First-principles data

Crystal	Space group	Case	Method	Remark	Result	measured
indium tantalum chloride (InTaCl8)	P2, monoclinic	-	GGA-PBEsol	doubtful: it includes the strain energy of another functional's geometry	formation energy from the elements -1.37 eV per atom	-
Ni2MnTl	Fm-3m	-	WC	-	total magnetic moment per atom 1.07 Bohr magnetons per atom	-
L10 FePt	P4/mmm, tetragonal	-	GGA-PBEsol	-	a 2.684 Å; unit-cell edge length c 3.721 Å; ρ_calc 15.55 g/cc; average nearest-neighbor distance 2.657 Å	a = 2.724, c = 3.72 Å (diffraction); FePt (tetraferroplatinum, tetragonal, P4/mmm): density 15.16 g/cm³
zirconium molybdenum nitride (Zr2MoN3)	Immm, orthorhombic	-	GGA-PBEsol	doubtful: it includes the strain energy of another functional's geometry	formation energy from the elements -1.62 eV per atom	-
Cs2AgSbBr6 double perovskite	Fm-3m, cubic	-2% biaxial strain in the (001) plane	r²SCAN	-	ρ_calc 4.680 g/cc; average nearest-neighbor distance 2.983 Å; shortest Ag–neighbor distance in the first coordination shell 2.731 Å; longest Ag–neighbour distance in the first coordination sphere 2.900 Å; strain along the (001) plane normal 1.666 %	-
hafnium zirconium titanium nitride (Hf3Zr2TiN6)	Cm, monoclinic	-0.5% uniaxial strain along [100]	GGA-PBE	-	longest Ti–neighbour distance in the first coordination sphere 2.279 Å; average transverse strain 0.104 %	-
intermetallic PtNiAl3	P3m1, trigonal	-	PET-OMat-S (machine-learned potential)	without LO-TO splitting	ω_max(Γ) 370 cm^-1	-
TiSi2O6	C2, monoclinic	-0.75% biaxial strain in the (001) plane	RPBE	-	atomic volume 14.8 Å3/atom	-